Calculations on Y2PCl3 (space group P4/mmm) with DFT-PBEsol yield a lattice constant a of 5.464 Å, a c of 5.223 Å, a calculated density of 3.356 g cm⁻³, a mean nearest-neighbor separation of 2.652 Å, a minimum first-shell distance around Cl of 2.612 Å and a longest center-to-vertex distance in the Cl coordination polyhedron of 2.732 Å.

Calculations on GaAlP2 (space group R3m) with vdW-DF-C09 (remark: doubtful: it includes the strain energy of another functional's geometry) yield an E_f of -0.5 eV atom⁻¹.

Calculations on tellurium diiodide (TeI2) (space group #136) with r2SCAN+D3(BJ) yield a calculated minimum direct energy gap of 1.027 eV.

Calculations on MgCdZn2S4 (space group #156) with AM05 yield a calculated bandgap energy of 1.6 eV.

With DFT-PBEsol, we obtain for titanium mononitride (TiN) (space group #225) (lattice fixed to that of ZrN) a bulk modulus B of 88 GPa. In experiments on unstrained TiN (rock salt (B1), Fm-3m), the bulk modulus is 288 GPa.

Calculations on In2Ga2AlP5 (space group #160) with GFN1-xTB (tight binding) yield a volume per atom of 24 Å3/atom.

Calculations on ZnCdV2O7 (space group C2) (C2 order with 100% unlike pairs) with DFT-PBEsol yield a lattice constant a of 6.769 Å, a length of lattice vector b of 8.718 Å, a c of 4.952 Å, a calculated density of 4.567 g cm⁻³ and a mean nearest-neighbor separation of 1.786 Å.

Calculations on Ba2ZrSnO6 (space group #225) (shear strain of +2.4% between the [001] and [110] directions) with DFT-PBEsol (remark: doubtful) yield a CBM effective mass of 0.46 m_0.

With DFT (LDA), we obtain for ZrWO5 (space group I4mm) (at 6 GPa) a volume per atom of 18 Å3/atom.

With Stillinger-Weber (force field), we obtain for HgZnSeTe (space group #160) (-3% (10-10) biaxial strain, out-of-plane dimension fixed) an elastic strain energy of 20.88 meV atom⁻¹ and a mean in-plane stress (negative in compression) of -4.234 GPa.

With WC, we obtain for Cd2AsCl (space group #156) a calculated bandgap energy of 0.0 eV.

With DFT-PBE, we obtain for CoPt3GeSi3 (space group #6) (ε_[100] = -0.75%, uniaxial) a lattice constant a of 5.462 Å, a length of lattice vector b of 3.580 Å, a c of 6.018 Å, a calculated density of 11.30 g cm⁻³, a mean nearest-neighbor separation of 2.402 Å and a minimum first-shell distance around Ge of 2.436 Å.

Calculations on selenium (Se) (space group #152) with HSE06@PBE yield a calculated bandgap energy of 1.0 eV. In experiments on it, the band gap is 1.8 eV (0 K).

Calculations on MgTiTa2O8 (space group #3) with DFT-PBEsol yield a lowest optical-branch frequency at the BZ center (negative for an imaginary mode) of 99.98 cm^-1.

With PET-OMat-S (machine-learned potential), we obtain for β-thallium metal a bulk modulus B of 26 GPa. As measured, Tl (P63/mmc) has a bulk modulus of 31 GPa (powder, 295 K, X-ray diffraction in a diamond-anvil cell).

With DFT-PBEsol, we obtain for CoNi (space group #74) a calculated density of 9.432 g cm⁻³, a mean nearest-neighbor separation of 2.443 Å, a lattice constant a of 4.901 Å, a length of lattice vector b of 6.885 Å and a c of 4.910 Å.

Calculations on LuSbO4 (space group #18) with PW91 (remark: doubtful: it relaxed to a cell whose proportions differ from the given one's by over 8%) yield an E_f of -2.3 eV atom⁻¹.

Calculations on alpha-cristobalite GeO2 (space group P41212) with DFT-PBE yield a volume per atom of 16 Å3/atom. Experiment gives GeO2 (P42/mnm) a volume of 9.20 Å³/atom (diffraction).

With DFT (LDA), we obtain for manganese(II) pyrophosphate (Mn2P2O7) (space group #14) (-0.8% isotropic strain within the (001) plane) (remark: not the ground state) a CBM effective mass of 2.90 m_0.

Calculations on Hf2Zr5CN6 (space group #8) (+1.2% isotropic strain within the (001) plane) with DFT-PBE yield an average DOS within approximately ±0.4 eV of the Fermi level of 0.293 states/eV per atom.

With PET-OMat-S (machine-learned potential), we obtain for Ta3Ge2Si4 (space group #5) a bulk modulus B of 171 GPa.

With DFT (LDA), we obtain for Ag2MnSnS4 (space group #121) a net magnetization of 0.6 μB per atom.

Calculations on R8 silicon (space group #148) (+1% strain along [0001], no Poisson relaxation) with DFT-PBE yield a lowest optical-branch frequency at the BZ center (negative for an imaginary mode) of 131.0 cm^-1.

Calculations on TaWC2 (space group #123) with PET-OMat-S (machine-learned potential) (remark: without LO-TO splitting) yield a top zone-centre optical mode of 587 cm^-1.

Calculations on Cs2AuCuO2 (space group #12) with DFT-PBE yield a hole effective mass (harmonic mean over directions) of 0.714 m_0.

Calculations on a 2D sheet of MoWS4 (in-plane strain: +6%, biaxial) with DFT-PBEsol yield an ionization energy of 5.6 eV.

Calculations on FeNiB (space group #69) (-1.5% isotropic strain within the (100) plane) with DFT-PBEsol yield a lattice constant a of 4.210 Å, a length of lattice vector b of 6.864 Å, a c of 7.017 Å, a calculated density of 8.211 g cm⁻³, a mean nearest-neighbor separation of 2.102 Å and a minimum first-shell distance around Ni of 2.092 Å.

With DFT-PBE, we obtain for omega-phase titanium an average DOS within approximately ±0.2 eV of the Fermi level of 0.992 states/eV per atom, a mean Fermi speed of 2.200 10⁵ m/s, a direction-averaged ω_p of 2.931 eV, a bare in-plane plasma frequency ω_p,ab of 2.926 eV, a bare c-axis plasma frequency ω_p,c of 2.941 eV and a direction-averaged ρλ of 15.92 10⁻¹⁶ Ω m². Measurements on Ti (P63/mmc) find a plasma energy of 2.52 eV (Drude fit by eye to infrared optical constants).

Calculations on Mg2Zn3O5 (space group #160) (ε_[0001] = -3%, uniaxial) with DFT-PBE yield a volume per atom of 12 Å3/atom.

Calculations on HfTaCSi (space group #160) with SevenNet-0 (machine-learned potential) yield a modulus of rigidity (Hill average) of 69.34 GPa, an isotropic Young's modulus in the Voigt–Reuss–Hill (VRH) scheme of 183.6 GPa, a c11 of 259.5 GPa, a c12 of 108.6 GPa, a c13 of 144.3 GPa and a c33 of 253.7 GPa.

With DFT-PBEsol, we obtain for SnSi2Ge3 (space group #119) a c44 of 55.80 GPa, a Poisson's ratio (Hill) of 0.229, a Vickers hardness H_V from an empirical formula of 7.016 GPa, a longitudinal wave speed c_L in a polycrystal of 5.337 km/s, a polycrystalline transverse sound velocity of 3.165 km/s and a Debye temperature derived from elastic moduli of 364.7 K.

With SevenNet-0 (machine-learned potential), we obtain for SrZrGaSb (space group Amm2) (remark: doubtful: it relaxed to a cell whose proportions differ from the given one's by over 8%) a lowest optical-branch frequency at the BZ center (negative for an imaginary mode) of 65.54 cm^-1.